S2 Ti1 (I-42d) | MACE-MPA-0 (machine-learned potential) | shear modulus (Hill average): 8.87 GPa | Young's modulus (Hill average): 21.78 GPa | elastic constant C11: 22.75 GPa | elastic constant C12: 2.47 GPa | elastic constant C13: 10.78 GPa | elastic constant C33: 33.72 GPa
Co2 O4 Pd1 Pt1 (C2/m) | PET-OMAD-S (machine-learned potential) | shear modulus (Hill average): 94.63 GPa | Young's modulus (Hill average): 250.9 GPa
Zn3ScGaO6 (R3m) | SevenNet-l3i5+D3(BJ) (machine-learned potential) | shear modulus (Hill average): 38.41 GPa | Young's modulus (Hill average): 106.2 GPa | elastic constant C11: 214.3 GPa | elastic constant C12: 163.9 GPa | elastic constant C13: 88.45 GPa | elastic constant C33: 250.3 GPa
In1 N4 Ti3 (Pm-3m) | PET-OMAD-S (machine-learned potential) | shear modulus (Hill average): 136.9 GPa | Young's modulus (Hill average): 347.2 GPa | elastic constant C11: 462.2 GPa | elastic constant C12: 143.2 GPa | elastic constant C44: 123.6 GPa | Poisson's ratio (Hill average): 0.268
D03 Fe3Si | PET-OMat-S (machine-learned potential) | shear modulus (Hill average): 96.93 GPa | Young's modulus (Hill average): 248.8 GPa | elastic constant C11: 264.4 GPa | elastic constant C12: 154.5 GPa | elastic constant C44: 141.7 GPa | Poisson's ratio (Hill average): 0.283; vs expt.: shear modulus = 88 GPa (experimental value quoted from Rausch and Kayser), Young's modulus = 200 GPa (polycrystal, 293 K, flexural resonance), C11 = 232 GPa (single crystal, 293 K, ultrasonic), C12 = 156 GPa (single crystal, 293 K, ultrasonic), C44 = 135 GPa (single crystal, 293 K, ultrasonic)
zinc-blende CdTe (F-43m) | PBE+D3(BJ) | shear modulus (Hill average): 12.40 GPa | Young's modulus (Hill average): 33.67 GPa | elastic constant C11: 49.42 GPa | elastic constant C12: 34.68 GPa | elastic constant C44: 17.56 GPa; vs expt.: shear modulus = 14.2 GPa, Young's modulus = 36.5 GPa, C11 = 55.7 GPa (zincblende), C12 = 36.5 GPa (cubic, single crystal, 300 K, ultrasonic or resonance frequency), C44 = 19.94 GPa (zincblende, 298 K)
In3GaSe4 (P3m1) | PET-OMAD-S+D3(BJ) (machine-learned potential) | shear modulus (Hill average): 16.15 GPa | Young's modulus (Hill average): 42.14 GPa | elastic constant C11: 72.56 GPa | elastic constant C12: 28.20 GPa | elastic constant C13: 17.30 GPa | elastic constant C33: 57.17 GPa
F4 Fe1 Mn1 (Cmmm) | PET-OMat-S (machine-learned potential) | shear modulus (Hill average): 29.72 GPa | Young's modulus (Hill average): 79.99 GPa
Ge3N2O3 (Cmc21) | MACE-MPA-0 (machine-learned potential) | shear modulus (Hill average): 68.05 GPa | Young's modulus (Hill average): 176.6 GPa | Poisson's ratio (Hill average): 0.297 | longitudinal speed of sound in a polycrystal: 6.610 km/s | transverse speed of sound in a polycrystal: 3.550 km/s | elastic Debye temperature: 525.9 K
Al1 As3 Ga3 Sb1 (P3m1) | MACE-MPA-0 (machine-learned potential) | shear modulus (Hill average): 27.74 GPa | Young's modulus (Hill average): 71.57 GPa | elastic constant C11: 92.91 GPa | elastic constant C12: 41.35 GPa | elastic constant C13: 29.68 GPa | elastic constant C33: 125.3 GPa
Co1 Mn1 Ni2 (Pmmm) | PET-OMat-S (machine-learned potential) | shear modulus (Hill average): 70.70 GPa | Young's modulus (Hill average): 184.4 GPa
K1 S2 Sb1 (R-3m) | DFT-LDA | shear modulus (Hill average): 27.87 GPa | Young's modulus (Hill average): 70.72 GPa | elastic constant C11: 92.14 GPa | elastic constant C12: 27.05 GPa | elastic constant C13: 35.56 GPa
Te-I | DFT-LDA (remark: doubtful) | shear modulus (Hill average): 26.12 GPa | Young's modulus (Hill average): 64.77 GPa | elastic constant C11: 61.33 GPa | elastic constant C12: 15.28 GPa | elastic constant C13: 37.90 GPa | elastic constant C33: 96.93 GPa; vs expt.: shear modulus = 16.7 GPa (polycrystal, 298 K), Young's modulus = 41 GPa, C11 = 32.7 GPa (trigonal, single crystal), C12 = 9 GPa (single crystal, 293 K, ultrasonic), C13 = 25.7 GPa (trigonal, single crystal, 298 K), C33 = 72 GPa
Al1 As3 In2 (P3m1), lattice fixed to that of In2GaAs3 | SevenNet-0 (machine-learned potential) | shear modulus (Hill average): 20.99 GPa | Young's modulus (Hill average): 54.98 GPa | elastic constant C11: 80.86 GPa | elastic constant C12: 35.29 GPa | elastic constant C13: 30.57 GPa | elastic constant C33: 78.46 GPa
BaCaTi2O6 (Imm2) | rigid-ion Morse (force field) (remark: doubtful) | shear modulus (Hill average): 95.37 GPa | Young's modulus (Hill average): 240.7 GPa | elastic constant C11: 251.5 GPa | elastic constant C12: 126.8 GPa | elastic constant C44: 126.8 GPa | Poisson's ratio (Hill average): 0.262
Mn3 Tl1 Zn2 (P4/mmm) | PET-OMat-S (machine-learned potential) | shear modulus (Hill average): 26.99 GPa | Young's modulus (Hill average): 70.86 GPa | elastic constant C11: 72.46 GPa | elastic constant C12: 57.37 GPa | elastic constant C13: 56.20 GPa | elastic constant C33: 85.58 GPa